## FeCl2, sheet
HSEsol results
magnetization M: 1.33 μB per atom

## PdFe2Co [P-6m2, No. 187]
revPBE results
magnetization M: 1.82 μB per atom

## CoSi2 [Fm-3m, No. 225], at the lattice parameters of RuSi2
AM05 results
magnetization M: 0.00 μB per atom

## Sr2TiMnO6 [P4/mmm, No. 123], at the lattice parameters of Ca2TiMnO6
AM05 results
magnetization M: 0.30 μB per atom

## BaHfV2O7 [Imma]
PBEsol results
magnetization M: 0.18 μB per atom

## Li3Ni3TeO8 [R-3m]
PBE+U results
magnetization M: 0.33 μB per atom

## FeSeO4 [Cmcm, No. 63]
HSE06 results
remark: not the ground state
magnetization M: 0.33 μB per atom

## Ca2Co12As7 [P-3, No. 147]
PBE results
magnetization M: 0.14 μB per atom

## orthorhombic InVO4
PBE+U results
magnetization M: 0.00 μB per atom

## CrAs [P6_3/mmc, No. 194]
r²SCAN results
magnetization M: 1.52 μB per atom
experiment: CrAs (zincblende, F-43m): saturation moment per atom = 1.5 μB (film, 300 K, epitaxial on GaAs(001), field in plane, SQUID magnetometry)

## FeCoNi [I4mm]
PBEsol results
magnetization M: 1.58 μB per atom
experiment: Fe0.333Co0.333Ni0.333 (alloy, Fm-3m): saturation moment per atom = 1.702 μB (5 K, SQUID magnetometry)

## EuFe4Ga4Al4 [I4/mmm, No. 139]
PBE+U results
magnetization M: 0.06 μB per atom